Computed values

formula  space group  case  functional  remark  calculated smallest direct gap [eV]  expt.
ordered In₀.₅Ga₀.₅Se  P6₃mc  two-dimensional crystal, thickness of 4 layers  HSE06@PBE  -  1.227  -
KSn2AsBr2  P-6m2  (11-20) surface, 8.3 Å film  HSE06  -  1.101  -
Al₂Si₂O₇  -  slab model of the (001) surface, thickness ≈ 9 Å, indices referred to the ordered cell, Sc substituted for the outermost Al  HSE06  -  3.198  -
ordered BiSbTe₂.₅Se₀.₅  Cm  two-dimensional crystal, 1L nanosheet  LDA  -  0.983  -
CuPt-ordered InAs₀.₅Sb₀.₅ (112̄0)  -  film thickness 4.5 Å  r2SCAN  -  1.800  InAs0.5Sb0.5 (alloy, zinc blende, F-43m): band gap 0.11 eV (film, 5 K, magneto-infrared transmission)
GeSc2Te4  I-4m2  -  HSE06  -  0.717  -
zinc-blende cadmium sulphide (110)  F4̄3m  film thickness 8.3 Å  HSEsol  -  2.563  bulk CdS (cubic, F-43m): band gap 2.41 eV
Ga₃In₃Se₄Te₂  Cm  two-dimensional crystal, thickness of 2 layers  LDA  -  1.019  -
SiO2  P21  -  PBE0@PBE  -  8.059  SiO2 (P42/mnm): optical gap 8.75 eV (single crystal, 290 K, optical absorption threshold)
ordered Sn₀.₅Si₀.₅ (100)  Pmma  hydrogen-terminated film, 6.4 Å thick  PBE  doubtful: the gap is so narrow that the bands may be crossed or inverted  0.058  -
Ga₅NP₃As (100)  Imm2  film thickness 3.8 Å  r2SCAN0  -  2.376  -
CsCNS  Pnma  -  PBEsol  -  4.201  -
ZnTl₂GeSe₄ (100)  I4̄2m  film thickness 4.0 Å  HSE06@PBE  -  1.450  -
BiSbS₃  Cm  two-dimensional crystal, 1L nanosheet  HSE06@PBE  -  2.013  -
GaCoNa₂O₄  C2/m  -  HSE06  -  4.446  -
TiPbCl₆  R3  -  HSE03  -  2.884  -